When V6Cr5Zn [Immm] is calculated with DFT (r2SCAN), the cell volume per atom is 12.4 Å³/atom.

When MgCo2B2 [I4/mmm] is calculated with DFT (LDA), the cell volume per atom is 9.3 Å³/atom.

When Li3NbS2Se2 [Cmm2] (ε_biax = -0.8% in the (100) plane) is calculated with DFT-PBEsol, the cell volume per atom is 28.1 Å³/atom.

We ran DFT (r2SCAN) on Zr8Pt [I4/mmm] and found that its cell volume per atom is 21.8 Å³/atom.

When Mg2Rh3Pt [R-3m] (pressurized to 2.5 GPa) is calculated with CHGNet 0.3.0 (machine-learned potential), the cell volume per atom is 16.6 Å³/atom.

We ran DFT (r2SCAN) on ZrNi2Si2 [I4/mmm] and found that its cell volume per atom is 13.6 Å³/atom. When it is measured, the volume is 13.61 Å³/atom (diffraction).

When SrCd5Bi4 [P-3m1] (under uniaxial strain of +0.5% in the [11-20] direction) is calculated with DFT-PBEsol, the cell volume per atom is 30.0 Å³/atom.

When Fe7InCN [P4/nmm] is calculated with MACE-MPA-0 (machine-learned potential), the cell volume per atom is 11.2 Å³/atom.

We ran DFT (r2SCAN) on VRu2Ga [P4_2/mmc] and found that its cell volume per atom is 13.4 Å³/atom.

When AgIrCu2Al2 [Fmm2] is calculated with hybrid DFT (HSE06), the cell volume per atom is 15.0 Å³/atom.

When NbRu2CoAl2 [Pmma] is calculated with r2SCAN+rVV10, the cell volume per atom is 13.6 Å³/atom.

We ran DFT-PBEsol on Ba2Mg4AlSn3 [P-4m2] and found that its cell volume per atom is 27.7 Å³/atom.

When Cs4MgCdPb2 [C2/m] is calculated with SOGGA, the cell volume per atom is 45.2 Å³/atom.

We ran HISS on Sc3UCo6Ge2 [P3m1] (+1% biaxial strain in the (0001) plane) and found that its cell volume per atom is 13.9 Å³/atom.

We ran PET-OMat-S (machine-learned potential) on Pd9AuSn2 [P4/mmm] and found that its cell volume per atom is 16.3 Å³/atom.

We ran DFT (r2SCAN) on Ga5AsSb4 [I-4] (ε_biax = +0.75% in the (110) plane) and found that its cell volume per atom is 27.8 Å³/atom.

We ran DFT (r2SCAN) on WIrNi4 [F-43m] (ε_biax = -0.5% in the (001) plane) and found that its cell volume per atom is 11.6 Å³/atom.

When Pb2ZrTiO6 [P4mm] is calculated with DFT (r2SCAN), the cell volume per atom is 13.6 Å³/atom.

We ran DFT (r2SCAN) on CoIrPt4Al8 [C2/m] (ε_biax = -0.8% in the (010) plane) and found that its cell volume per atom is 14.7 Å³/atom.

We ran SevenNet-0 (machine-learned potential) on NpNi2Si2 [I4/mmm] and found that its cell volume per atom is 14.6 Å³/atom.

When NbWMo [P3m1] (pressurized to 16 GPa) is calculated with DFT (r2SCAN), the cell volume per atom is 15.5 Å³/atom.

When Fe5Ni6Si [C2/m] is calculated with DFT-PBEsol, the cell volume per atom is 10.7 Å³/atom.

We ran OFR2 on TaAg [Cmme] and found that its cell volume per atom is 17.2 Å³/atom.

We ran DFT-PBEsol on K2N2Cl [C2/m] (+1.5% uniaxial strain along [100]) and found that its cell volume per atom is 23.2 Å³/atom.